Calculations on an indium dopant on a germanium site (In_Ge) in GeSi₃C₃Sn (space group P3m1, No. 156) (substitution level 1/4) with PBEsol yield a D(E) averaged from about 0.4 eV below to about 0.4 eV above EF of 0.206 states/eV per atom.
Measurements on bulk LiCl (Fm-3m) find a band gap of 9.4 eV. Calculations on the (110) surface of rock-salt LiCl (space group Fm-3m) (5.4 Å film) with HSE06 yield a calculated minimum vertical band gap of 5.756 eV.
Calculations on ordered GaP₀.₅As₀.₅ (space group P3m1, No. 156) with SevenNet-l3i5 (machine-learned potential) yield an atomic volume of 22 Å3/atom.
With PBE, we obtain for Br substituting for S (next to 3 Cd and 3 Zn) in MgCdZnS3 (space group P3m1) (1 in 12) (remark: doubtful: it includes the strain energy of another functional's geometry) a substitutional energy of 0.3 eV.
With r2SCAN, we obtain for the (110) face of Nb₂TaTiC₄ (space group P4mm, No. 99) (t_film = 4.4 Å) a ⟨dNN⟩ of 2.131 Å, a height difference between the highest and lowest nuclei in the film of 2.338 Å and a smallest interatomic separation of 2.080 Å.
With PBEsol, we obtain for the (110) face of zincblende Si₀.₅Ge₀.₅ (slab thickness 9.8 Å, H-passivated) a slab thickness between the outermost non-H nuclei of 7.803 Å and a smallest separation between two non-hydrogen atoms of 2.390 Å.
Calculations on a tantalum dopant on a ruthenium site (Ta_Ru) in Ru₂LaKO₆ (space group Amm2, No. 38) (substitution level 1/6) with PBEsol (remark: doubtful: the moment doesn't fit the electron count, so bands are partly filled on this k-mesh) yield a net spin magnetic moment per cell of 1.667 Bohr magnetons and a largest single-site spin moment (m_max) of 0.890 Bohr magnetons.
Calculations on a sheet of Al₃In₃Se₄Te₂ with PBE0@PBE (remark: doubtful) yield an electron affinity χ of 3.2 eV.
With PBEsol, we obtain for a neutral H interstitial in Mg3ZnIn2 (space group P-62m) (36-atom cell, from the pure elements) (remark: doubtful: it includes the strain energy of another functional's geometry) a formation energy E_f of 0.1 eV.
Calculations on the (100) face of Fe₂GdGe₂ (space group I4/mmm, No. 139) (t_film = 6.0 Å) with PBEsol yield a D(E) averaged from about 0.2 eV below to about 0.2 eV above EF of 0.933 states/eV per atom, a spin polarization ratio near the Fermi energy of -18.59 % and a largest single-site spin moment (m_max) of 6.722 Bohr magnetons.
With optB88-vdW, we obtain for ordered GaSe₀.₇₅S₀.₂₅ (space group P3m1, No. 156) a calculated largest spacing between adjacent energy levels near the Fermi level of 0.965 eV and a calculated ε(lowest unoccupied) − ε(highest occupied) of 0.965 eV.
Calculations on a sheet of 1T-tantalum disulfide (2L) with LDA (VWN) yield a D(E) averaged from about 0.2 eV below to about 0.2 eV above EF of 0.498 states/eV per atom.
Calculations on the (110) face of In₂Au (space group Fm3̄m, No. 225) (t_film = 4.6 Å) with PBE yield a work function φ of 4.1 eV.
Calculations on ZnMn₃F₈ (space group P2/m, No. 10) with LDA+U yield a magnetization M of 1.2 μB/atom.
With MACE-MPA-0 (machine-learned potential), we obtain for the (0001) face of aluminum sulfide (space group R3̄c, No. 167) (t_film = 10.9 Å) an E_surf of 0.1 J m⁻².
When W0.5Mo0.5S2 (R3m) is measured, the band gap is 2.2 eV (nanostructure, 1 layer, 295 K, scanning tunnelling spectroscopy). With LDA, we obtain for ordered W₀.₅Mo₀.₅S₂ (space group R3m, No. 160) a calculated largest spacing between adjacent energy levels near the Fermi level of 0.755 eV and a calculated ε(lowest unoccupied) − ε(highest occupied) of 0.755 eV.
With r2SCAN, we obtain for In₅AlPAs₅ (space group Pm, No. 6) a density of 5.164 g/cm^3, a ⟨dNN⟩ of 2.566 Å, a lattice parameter along the a axis of 7.346 Å, a lattice parameter b of 4.237 Å, a c-axis lattice parameter of 10.40 Å and a conventional unit-cell parameter β of 90.06 degrees.
Calculations on WMo3N4 (space group P-6m2) with MACE-MPA-0 (machine-learned potential) yield a C44 of 195.0 GPa, a Poisson's ratio (Hill) of 0.289, a longitudinal sound velocity vl (polycrystalline) of 8.026 km s⁻¹, a transverse sound velocity vt of the polycrystalline aggregate of 4.370 km s⁻¹ and a ΘD (elastic) of 675.0 K.
With PBE+D3(BJ), we obtain for a sheet of MoAsI (space group R3m, No. 160) (3L) a D(E) averaged from about 0.2 eV below to about 0.2 eV above EF of 0.452 states/eV per atom.
When AlN (P63mc) is measured, the ionisation energy is 9.5 eV (air-exposed epitaxial film, unchanged after sputter and anneal, synchrotron ARUPS). With PBE+D3, we obtain for the (101̄0) face of layered hexagonal aluminum nitride (t_film = 14.3 Å) a VBM depth below vacuum of 4.6 eV.
With PBEsol, we obtain for the (010) surface of GeSiO4 (space group Cmmm) (9.2 Å film) a calculated electronic band gap of 1.9 eV.
With PBE, we obtain for a sheet of WMoS2Se2 (space group Cm) (2 layers) (remark: doubtful) an electron affinity χ of 4.1 eV.
With HSE06@PBE, we obtain for the (100) face of ordered Mg₀.₂Zn₀.₈S (space group Imm2, No. 44) (t_film = 5.7 Å) a calculated electronic band gap of 3.7 eV.
Calculations on ordered Zr₀.₅Hf₀.₅C (space group R3̄m, No. 166) with r2SCAN yield a D(E) averaged from about 0.2 eV below to about 0.2 eV above EF of 0.127 states/eV per atom.
With LDA, we obtain for the (010) surface of Li2GaAlO4 (space group C2/m) (7.2 Å film) an electron affinity χ of 3.7 eV.
When Bi2O2Se (I4/mmm) is measured, the ionisation energy is 5.1 eV (n-type, valence band level). With PBE+D3(BJ), we obtain for the (101) face of bismuth oxyselenide (space group I4/mmm, No. 139) (t_film = 3.7 Å) a VBM depth below vacuum of 5.1 eV.
With PBEsol, we obtain for Hf₄Sr₂PbBaO₁₂ (space group I4/mmm, No. 139) (remark: doubtful: it includes the strain energy of another functional's geometry) a mixing enthalpy with respect to P4/mmm BaSrHf₂O₆ and P4/mmm PbSrHf₂O₆ of -0.488 meV/atom.
With LDA, we obtain for a germanium dopant on a bismuth site (Ge_Bi) in Bi₃Sr₄ (space group I4̄3d, No. 220) (dopant: Ge, 16.7%) (remark: doubtful) a D(E) averaged from about 0.4 eV below to about 0.4 eV above EF of 0.679 states/eV per atom.
Calculations on the (001) face of PtZn (space group P2₁3, No. 198) (t_film = 4.9 Å) with PBE yield a work function φ of 4.8 eV.
Calculations on a (100) film of vanadium dioxide (≈11 Å thick, O → Se substitution at the outermost O sites) with PW91 yield a work function φ of 5.1 eV.
Calculations on Hg₅Zn₄S₃Te₆ (space group P1, No. 1) with PBE yield an atomic volume of 30 Å3/atom.
With MS2, we obtain for a sheet of ordered Sn₀.₇₅Ge₀.₂₅S₂ (space group P2/m, No. 10) (2L) an electron affinity χ of 5.3 eV.